Compound & Space group & Case & Method & Remark & Result & experiment \\
\hline
trigonal ordered Mg$_{0.5}$Zn$_{0.5}$O & P3m1, #156 & - & DFT-PBEsol & - & formation enthalpy -2.1 eV atom⁻¹ & - \\
tetragonal Ba$_3$SnTi$_2$O$_9$ & P4/mmm, #123 & at 16 GPa & AM05 & doubtful & hole effective mass (harmonic mean over directions) 1.087 m₀ & - \\
B2 WMo & Pm-3m & - & DFT-PBEsol & - & B$_0$ 304 GPa & - \\
As2Se3 & - & sheet, +1.6% uniaxial strain along a shortest lattice vector, other dimensions held & DFT-PBEsol & - & EA 3.8 eV & - \\
Si4Ge3C & P-43m & -0.5% uniaxial strain along [111] & DFT-PBEsol & - & density of states at the Fermi energy 0.057 states/eV per atom & - \\
PbSi3C3Sn & P3m1 & - & DFT-PBEsol & - & density of electronic states g(E) within roughly 0.2 eV on either side of the Fermi level 0.217 states/eV per atom & - \\
hexagonal Ir$_3$Ni$_3$GeSi$_2$ & P-6, #174 & - & DFT-r2SCAN & - & density of electronic states g(E) within roughly 0.2 eV on either side of the Fermi level 0.530 states/eV per atom & - \\
kalsilite (KAlSiO$_4$) & P6$_3$, #173 & -1% biaxial strain in the (0001) plane & DFT-PBEsol & - & energy relative to the unstrained structure 1.258 meV per atom; average of the two in-plane principal stresses (tension taken as positive) -1.211 GPa & - \\
monoclinic GaIn$_2$BN$_4$ & Cm, #8 & at 4 GPa & DFT-PBE & - & cell parameter a 11.87 Å; lattice constant b 3.264 Å; lattice parameter c 5.522 Å; calculated density 6.330 g/cm3; average nearest-neighbour interatomic distance 1.798 Å; shortest N nearest-neighbour distance 1.501 Å & - \\
Mo2VReS8 & P-6m2 & - & PBE+D3(BJ) & - & formation enthalpy -0.9 eV atom⁻¹ & - \\
monoclinic Pt$_5$CoSi$_2$Ge & Pm, #6 & +2% biaxial strain in the (001) plane, other dimensions held & MACE-MPA-0 (machine-learned potential) & - & energy relative to the unstrained structure 13.60 meV per atom; average of the two in-plane principal stresses (tension taken as positive) 7.006 GPa & - \\
fluorite-type CoSi2 & Fm-3m & -1% biaxial strain in the (001) plane & DFT-r2SCAN & - & density of electronic states g(E) within roughly 0.2 eV on either side of the Fermi level 0.322 states/eV per atom; average v$_F$ 7.835 10⁵ m/s; energy relative to the unstrained structure 1.780 meV per atom; average of the two in-plane principal stresses (tension taken as positive) -2.323 GPa & - \\
rhombohedral Ge$_2$ZrSnO$_6$ & R3m, #160 & at 9 GPa & HSE06@PBE & - & calculated minimum direct energy gap 4.188 eV & - \\
rhombohedral ordered Cd$_{0.5}$Mg$_{0.5}$CS$_3$ & R-3, #148 & +0.5% biaxial strain in the (0001) plane & DFT-PBE & - & hole effective mass (harmonic mean over directions) 1.095 m₀; energy relative to the unstrained structure 0.272 meV per atom; average of the two in-plane principal stresses (tension taken as positive) 0.493 GPa & - \\
Ge2MoCrTe6 & - & sheet, +2% biaxial strain in its plane & DFT (LDA) & - & EA 5.1 eV & - \\
InAl2P3 & P3m1 & +2% uniaxial strain along [1-100], other dimensions held & HSE06@PBE & - & calculated minimum direct energy gap 2.376 eV & - \\
trigonal In$_3$NPAs & P3m1, #156 & - & TPSS & doubtful: it includes the strain energy of another functional's geometry & formation enthalpy 0.1 eV atom⁻¹ & - \\
rhombohedral dizirconium carbide (Zr$_2$C) & R-3m, #166 & - & PET-OMat-S (machine-learned potential) & - & lowest q = 0 optical phonon frequency ν$_{opt}$ (minus sign if imaginary) 168.6 cm⁻¹ & - \\
monoclinic ZrPtS$_2$Se$_2$ & Pm, #6 & - & PBE+D3(BJ) & - & shear modulus (VRH average) 25.24 GPa; modulus of elasticity (Hill average) 63.28 GPa; Voigt-Reuss-Hill Poisson ratio ν$_{VRH}$ 0.254 & - \\
trigonal ordered Sn$_{0.25}$Si$_{0.625}$Ge$_{0.125}$ & P3m1, #156 & -1% uniaxial strain along [11-20] & DFT-r2SCAN & - & mean atomic volume 24 Å³/atom & - \\
orthorhombic Ba$_3$ZrTi$_2$O$_9$ & Pmm2, #25 & at 10 GPa & DFT-r2SCAN & - & electron band mass 1.00 m₀ & - \\
WFeCu2Sb2 & P4mm & +1.5% uniaxial strain along [110] & DFT-PBEsol & - & mean atomic volume 16 Å³/atom & - \\
trigonal SnSi$_5$C$_6$ & P3m1, #156 & - & DFT-PBEsol & - & electron band mass 0.41 m₀ & - \\
AuCu3O2 & R-3m & - & MACE-MPA-0 (machine-learned potential) & - & lowest q = 0 optical phonon frequency ν$_{opt}$ (minus sign if imaginary) 48.30 cm⁻¹ & - \\
ordered In$_{0.5}$Ga$_{0.5}$Te & - & isolated sheet & TPSS & doubtful & ionization potential 5.4 eV & - \\
hexagonal vanadium diboride & - & - & BLYP & - & mean atomic volume 8 Å³/atom & volume = 7.93 Å³/atom (295 K, diffraction) \\
trigonal ZrSnS$_2$Se$_2$ & P3m1, #156 & - & PBE+D3(BJ) & - & calculated density 5.057 g/cm3; average nearest-neighbour interatomic distance 2.615 Å; cell parameter a 3.713 Å; lattice parameter c 11.88 Å; average distance from the Zr site to its 6 nearest neighbors 2.625 Å & - \\
tetragonal ordered In$_{0.5}$Al$_{0.5}$P & P-4m2, #115 & - & DFT-PBE & - & calculated minimum direct energy gap 1.574 eV & In0.5Al0.5P (alloy, F-43m): smallest direct gap = 2.69 eV (film, 5 K) \\
hexagonal YNi$_4$B & P6/mmm, #191 & - & rev-vdW-DF2 & - & calculated VBM–CBM gap 0.0 eV & band gap = 0 eV (a metal, no gap) \\
trigonal ordered W$_{0.375}$Mo$_{0.625}$N & P3m1, #156 & +1.6% uniaxial strain along [0001] & DFT-PBEsol & - & mean atomic volume 10 Å³/atom & - \\
GaPt7 & Fm-3m & - & GFN1-xTB (tight binding) & - & mean atomic volume 17 Å³/atom & - \\
rhombohedral CuAl & R-3m, #166 & - & CHGNet 0.3.0 (machine-learned potential) & - & mean atomic volume 14 Å³/atom & CuAl (C2/m): volume = 14.03 Å³/atom (diffraction) \\